CoRu (space group Cmcm, no. 63); r²SCAN; average DOS within approximately ±0.2 eV of the Fermi level 1.223 states/eV per atom
LiZr2S4 (space group C2/m); GGA-PBEsol; V/N 19.6 Å3/atom
TaMoIr3Co3 (space group Amm2, no. 38); MACE-MPA-0 (machine-learned potential); formation energy -0.29 eV atom⁻¹
ordered Cd0.2Mg0.8O (space group I-4m2, no. 119); PET-OMat-S (machine-learned potential) (remark: without LO-TO splitting); highest phonon wavenumber at q = 0 (without LO–TO splitting) 626 cm⁻¹
columbite titanium dioxide, under uniaxial strain of +0.5% in the [001] direction; PBEsol0; calculated direct gap E_g,dir 4.969 eV; vs experiment: unstrained TiO2 (anatase, I41/amd): smallest direct gap = 3.5 eV
ordered LuFe2Sn0.5Si1.5 (space group Pma2, no. 28); GGA-PBE; calculated band gap on the k-point mesh, which may exceed the true gap (0 if below 0.1 eV) 0.13 eV
YAl4BN6 (space group P3m1, no. 156); GGA-PBEsol; calculated direct gap E_g,dir 2.058 eV
AgH4GaO4 (space group P2/m); PET-MAD-S 1.6+D3(BJ) (machine-learned potential); V/N 9.0 Å3/atom
Al6PAs2Sb3 (space group P3m1, no. 156), (0001) in-plane biaxial strain of +2.25%; r²SCAN (remark: without LO-TO splitting); highest phonon wavenumber at q = 0 (without LO–TO splitting) 428 cm⁻¹
RuCoAl2 (space group P4/mmm); GGA-PBEsol; elastic Debye temperature θ_D 578.8 K
FeGa3 (space group P42/mnm), +2% biaxial strain in the (001) plane; PET-OMAD-S+D3(BJ) (machine-learned potential); V/N 15.2 Å3/atom; vs experiment: unstrained FeGa3 (P42/mnm): volume = 16.07 Å³/atom (diffraction)
silver tantalate (space group R-3c, no. 167); GGA-PBEsol; average high-frequency dielectric constant 6.988; mean long-wavelength refractive index 2.643
Hf5SiN8 (space group I-4, no. 82); PET-MAD-S 1.6 (machine-learned potential); V/N 12.8 Å3/atom
Cs2InBiCl6 (space group P4/mmm, no. 123), [110]–[001] shear strain: +1.5%; PW91 (remark: doubtful); average DOS within approximately ±0.2 eV of the Fermi level 0.168 states/eV per atom
Cr2W3N5 (space group P-6m2, no. 187); GGA-PBE; V/N 9.6 Å3/atom
rhombohedral graphite (carbon) (space group R-3m, no. 166); rev-vdW-DF2; bulk elastic modulus 159 GPa; vs experiment: C (diamond, Fd-3m): bulk modulus = 442 GPa (ultrasonic measurement)
ordered Hf0.75Zr0.25O2 (space group P-42m, no. 111), (001) in-plane biaxial strain of -1.2%; GGA-PBEsol; E_strain 6.403 meV per atom; mean in-plane stress (negative in compression) -7.564 GPa
Ag5NiSn2 (space group Pmm2, no. 25), at 12 GPa; LDA; unit-cell edge length a 4.493 Å; lattice constant b 5.535 Å; c-axis length 4.948 Å; mass density 11.28 g/cm3; nearest-neighbor distance averaged over all atoms 2.707 Å; shortest Sn–X distance (X in the first shell) 2.651 Å
TiNiSi2 (space group P4/mmm, no. 123); r²SCAN (remark: doubtful: it includes the strain energy of another functional's geometry); formation energy -0.48 eV atom⁻¹
beta-indium monoselenide; GW (G0W0 from PBE); calculated bandgap 0.93 eV; vs experiment: band gap = 1.34 eV (as the energy of the lowest free exciton, at 17 K, by optical absorption, on a single crystal)
La2NiIn5Ga5 (space group I-4m2, no. 119); SevenNet-0 (machine-learned potential); formation energy -0.32 eV atom⁻¹
gamma-lithium arsenate, (001) in-plane biaxial strain of +1.5%; GGA-PBE; V/N 11.3 Å3/atom
Ga3AsSb2 (space group I-4m2, no. 119), (001) in-plane biaxial strain of +3%; PET-OMat-S+D3(BJ) (machine-learned potential); V/N 27.6 Å3/atom
ordered Cd0.5Zn0.5O (space group P-4m2, no. 115), under uniaxial strain of -0.75% in the [100] direction; GGA-PBE; V/N 14.4 Å3/atom
La3NbO7 (space group Cmcm), +2.4% uniaxial strain along [100]; r²SCAN; harmonic mean of the directional hole effective masses 1.980 m_e; E_strain 4.644 meV per atom; tension-positive uniaxial stress 4.303 GPa
ordered Hf0.25Ti0.75N (space group C2/m, no. 12), +2.4% biaxial strain in (100), no Poisson relaxation; GGA-PBE; calculated bandgap 0.00 eV
GeSn2N4 (space group P21/m), +3% uniaxial strain along [001]; GGA-PBEsol (remark: doubtful); harmonic mean of the directional hole effective masses 3.718 m_e
Co (space group Fm-3m); GGA-PBEsol; mass density 9.451 g/cm3; nearest-neighbor distance averaged over all atoms 2.447 Å; unit-cell edge length a 3.460 Å; mean distance d_avg of the 12 nearest atoms from the Co site 2.447 Å; vs experiment: density = 8.8 g/cm³ (fcc, 298 K), a = 3.54 Å
PdNi6 (space group Immm, no. 71), (010) in-plane biaxial strain of -0.8%; GGA-PBEsol; magnetic moment per atom 0.59 μB/atom
HfWMo2N4 (space group P2/m), at 4 GPa; SCAN; calculated bandgap 0.00 eV
ordered Hf0.5Zr0.5O2 (space group P-4m2, no. 115); GGA-PBE; frequency of the lowest Γ-point optical mode (negative values denote imaginary frequencies) 54.34 cm⁻¹; average high-frequency dielectric constant 5.256; mean long-wavelength refractive index 2.293; optical birefringence (extraordinary minus ordinary) -0.139
Ti9MnO20 (space group C2/m, no. 12); r²SCAN; max. atomic spin moment m_s 2.850 Bohr magnetons